{"compound": "V3C2", "space_group": "No. 127", "method": "HSE06", "θD^el [K]": 861.9}
{"compound": "La2IrIn8", "space_group": "No. 123", "system": "In(i)^{0} center, supercell of 33 atoms", "method": "HSE12", "electronic DOS in a window of about ±0.4 eV centered on the Fermi energy [states/eV per atom]": 0.288}
{"compound": "TiAuZn2(1 1 0) slab", "space_group": "No. 216", "system": "d_slab = 11.0 Å", "method": "PET-OMat-S (machine-learned potential)", "surface energy [J m-2]": 1.14}
{"compound": "BaPt3(10-10) slab", "space_group": "No. 166", "system": "d_slab = 3.9 Å", "method": "LDA", "electronic DOS in a window of about ±0.2 eV centered on the Fermi energy [states/eV per atom]": 0.787}
{"compound": "Lu2O3", "space_group": "No. 167", "measured": "Lu2O3 (I213): volume = 14.02 Å³/atom (diffraction)", "method": "r2SCAN", "volume per atom [A^3/atom]": 13.6}
{"compound": "MgSnN2", "system": "film with its surfaces parallel to the (100) planes, ~9 Å thick ({10-10} of the parent hexagonal lattice)", "method": "MGGAC", "E_vac − E_CBM [eV]": 4.35}
{"compound": "CaLa3Se4", "space_group": "No. 221", "system": "La(Ca)^{0} center, supercell of 32 atoms", "method": "r2SCAN", "mean outward displacement of first-shell atoms from the defect site [angstrom]": 0.081, "largest displacement of a host atom [angstrom]": 0.081}
{"compound": "Mo2PtAl9", "space_group": "No. 146", "method": "HSE06", "electronic DOS in a window of about ±0.4 eV centered on the Fermi energy [states/eV per atom]": 0.307}
{"compound": "Nb2Ta2VAl", "space_group": "No. 12", "method": "HSE06", "remark": "doubtful: it includes the strain energy of another functional's geometry", "mixing enthalpy with respect to R-3m Nb2V3Al and R-3m Nb2Ta3Al [meV atom⁻¹]": -7.653}
{"compound": "TiPd4(1 1 0) slab", "space_group": "No. 87", "system": "d_slab = 13.1 Å", "method": "r2SCAN", "average distance from each atom to its closest neighbor [angstrom]": 2.694, "distance between the top and bottom atomic planes of the slab [angstrom]": 11.99, "shortest interatomic distance d_min [angstrom]": 2.645}
{"compound": "ordered In0.5Ga0.5As", "space_group": "No. 26", "system": "As(Ga)^{0} center, 32-atom cell, μi = μi(pure element)", "method": "PBEsol", "formation enthalpy [eV]": 1.81}
{"compound": "Zr4PdPt3In8", "space_group": "No. 139", "method": "PET-OMat-S (machine-learned potential)", "volume per atom [A^3/atom]": 20.1}
{"compound": "ZrAlNb2C3", "space_group": "No. 8", "method": "PET-OMAD-S (machine-learned potential)", "G_VRH [GPa]": 103.0, "Hill-averaged Young's modulus [GPa]": 259.6, "largest normal-mode wavenumber at the simulation cell's Brillouin-zone center [cm⁻¹]": 673.9, "mixing enthalpy with respect to C2/m Zr2Nb2C3 and C2/m Al2Nb2C3 [meV atom⁻¹]": 40.92, "VRH Poisson's ratio": 0.261, "longitudinal wave velocity of the polycrystalline aggregate [km s⁻¹]": 7.064}
{"compound": "FePt4Pd", "space_group": "P4/mmm", "system": "(101) surface, 10.6 Å film", "method": "r2SCAN", "electronic DOS in a window of about ±0.2 eV centered on the Fermi energy [states/eV per atom]": 1.073, "spin polarization near the Fermi level [%]": -8.77, "maximum local spin moment [Bohr magnetons]": 3.386}
{"compound": "CaNi4Sb2(1 0 0) slab", "space_group": "No. 136", "system": "d_slab = 11.3 Å", "method": "LDA", "electronic DOS in a window of about ±0.2 eV centered on the Fermi energy [states/eV per atom]": 0.887}
{"compound": "SrLaCu2As2", "space_group": "No. 164", "method": "r²SCAN+SOC", "computed band gap [eV]": 0.00}